Calculated properties

1. InAlO3 (Cc, #9): DFT-PBEsol CBM effective mass 0.37 m_e
2. monoclinic MoTe2: DFT (LDA) cell volume per atom 25 Å³/atom [measured: MoTe2 (P63/mmc): volume 24.96 Å³/atom (diffraction)]
3. TaNb3C2N2 (Pm), B substituting for C (next to 4 Nb and 2 Ta), 12.5% B: DFT-PBEsol density of states within about 0.4 eV of the Fermi energy 0.523 states/eV per atom
4. NiIrSi2 (Pmn21, #31): MACE-MPA-0 (machine-learned potential) cell volume per atom 13 Å³/atom
5. TaSnSe4 (P2/m, #10), 2D slab, layer number N = 1: optB88-vdW density of states within about 0.2 eV of the Fermi energy 0.451 states/eV per atom
6. HgZnSeTe (P3m1), (11-20) surface, 4.3 Å film: r²SCAN+D4 theoretical band gap 2.4 eV
7. ordered Mg0.4Zn0.6S0.8Se0.2 (R3m, #160), S_Se^{0} center, 40-atom supercell, elemental reference states: PET-OMat-S (machine-learned potential) ΔE_f -0.5 eV
8. Sc2InN3 (P-3m1, #164): HSE06+D3(BJ)-ATM theoretical band gap 2.1 eV
9. AlOCl (Pmmn, #59), 2D slab, layer number N = 1: r²SCAN+D3(BJ) theoretical direct gap E_g,dir 7.224 eV
10. NaY2CuS4 (Cmcm, #63): r²SCAN+rVV10 theoretical width of the largest electronic gap close to E_F 1.104 eV, theoretical electronic gap between occupied and empty levels 1.104 eV
11. PbGe5 (P21, #4): HSEsol (remark: doubtful: so small a gap may close between the k-points) theoretical band gap 0.1 eV
12. fcc Ag: DFT-PBEsol cell volume per atom 17 Å³/atom [measured: volume 17.06 Å³/atom (diffraction)]